Calculated properties

We ran PBE+D3(BJ) on Se$_{5}$TaTe$_{3}$W$_{3}$ (Pm, monoclinic) and found that its minimum first-shell distance around Te is 2.718 angstrom and its maximum first-shell bond length around tellurium is 2.777 angstrom.
When Hf$_{3}$NbO$_{8}$ (P2/m, monoclinic) is calculated with DFT-PBE (remark: doubtful), the density of states within about 0.4 eV of the Fermi energy is 0.263 states/eV per atom.
We ran PBE0@PBE on ordered Sn$_{0.25}$Ge$_{0.75}$S (Pm, monoclinic) and found that its theoretical band gap E$_{g}$ is 2.16 eV. As measured, Sn0.25Ge0.75S (Pnma) has a band gap of 1.4 eV (nanostructure, diffuse reflectance).
When ordered Sn$_{0.5}$Si$_{0.5}$O$_{2}$ (Cmmm, orthorhombic) (on the lattice of SnGeO4) is calculated with mBJ, the theoretical band gap E$_{g}$ is 2.35 eV.
We ran AM05 on AgAs$_{2}$Sn$_{2}$ (R-3m, rhombohedral) (remark: doubtful: it includes the strain energy of another functional's geometry) and found that its formation energy from the elements is 0.04 eV atom⁻¹.
When In2Ga2Sb3P (R3m) (+2% biaxial strain in the (0001) plane) is calculated with PBEsol+D3(BJ), the DOS at E$_{F}$ is 0.107 states/eV per atom.
We ran DFT-r2SCAN on Hf3SnO8 (Cmmm) (remark: doubtful) and found that its hole effective mass (harmonic mean over directions) is 0.892 m₀.
When sulfur (P3$_{2}$21, trigonal) (+1.5% uniaxial strain along [1-100]) is calculated with PBE+D3(BJ), the atomic volume is 23.6 Å3/atom. When unstrained S (Fddd) is measured, the volume is 25.76 Å³/atom (298 K, diffraction).